Simulation summary

## orthorhombic W₃Rh (Immm, orthorhombic)
PET-OMat-S (machine-learned potential) results
bulk modulus: 271 GPa

## CaCu3B (P-6m2)
r2SCAN+SOC results
formation energy: 0.16 eV/atom

## CaTe (P63/mmc), at 1.5 GPa, started as wurtzite
DFT (PBEsol) results
volume: 36.9 Å³/atom
experiment: CaTe (Fm-3m) at ambient pressure: volume 31.93 Å³/atom (diffraction)

## D019 Fe₃Sn (P6₃/mmc, hexagonal), +5.4% shear strain between [11-20] and [0001]
SevenNet-0 (machine-learned potential) results
lowest optical phonon at the zone centre (negative if imaginary): 69.54 cm⁻¹

## tetragonal BaAl₂Sn₂ (I4/mmm, tetragonal)
TM results
calculated band gap: 0.00 eV

## stannite Cu2HgGeS4 (I-42m), -1% biaxial strain in the (110) plane
DFT (PBEsol) results
remark: without LO-TO splitting
highest zone-center phonon: 374 cm-1

## orthorhombic TaV₂Ge₆ (C222, orthorhombic)
PBEsol+DMFT results
largest lasting moment of a d shell in the paramagnet: 0.310 μB
largest instantaneous moment of a d shell: 1.917 μB
mass enhancement of the quasiparticles: 1.236

## trigonal Cs₃RbNa₂P₂ (P3m1, trigonal)
HSE06 hybrid DFT results
remark: doubtful: it relaxed to a cell whose proportions differ from the given one's by over 8%
lowest optical phonon at the zone centre (negative if imaginary): 16.97 cm⁻¹

## hexagonal Zr₃Ag₂PdAl₃ (P6̄2m, hexagonal)
SevenNet-l3i5 (machine-learned potential) results
formation energy: -0.48 eV/atom

## β-beryllia
DD-RSH-CAM results
calculated band gap: 11.33 eV
experiment: BeO (wurtzite, P63mc): band gap 10.6 eV

## CaCdAsH (P63mc), +1.5% uniaxial strain along [11-20], other dimensions held
r2SCAN meta-GGA results
energy relative to the unstrained cell: 1.393 meV/atom
uniaxial stress, positive in tension: 1.453 GPa

## Ga4AsBi3 (P-43m)
DFT (PBEsol) results
bulk modulus: 46 GPa

## anti-K2NiF4-type Ca₄Bi₂O, +3% shear strain between [100] and [001]
r2SCAN meta-GGA results
energy relative to the unstrained cell: 2.114 meV/atom
shear stress: 0.853 GPa

## hexagonal Mn3Ge (P63/mmc), +2.4% biaxial strain in the (0001) plane, other dimensions held
r2SCAN-L results
magnetic moment: 2.45 μB/atom
experiment: unstrained Mn3Ge (D0_22, I4/mmm): saturation moment per atom 0.23 μB (298 K, composition Mn3.4Ge)

## tetragonal CaLaTi₄Ir₆ (I4/mmm, tetragonal)
DFT (PBEsol) results
volume: 16.4 Å³/atom

## monoclinic ZnInGaSnN₄ (Pm, monoclinic)
r2SCAN meta-GGA results
remark: without LO-TO splitting
highest zone-center phonon: 673 cm-1